DFT results

L12 Ni3Fe by PBEsol => net spin moment 1.18 μB per atom [expt.: saturation moment per atom = 1.183 μB (magnetic induction)]
Hf2Sn3S4Se6 (No. 156), +0.75% biaxial strain in the (0001) plane by B3LYP => calculated energy gap 1.64 eV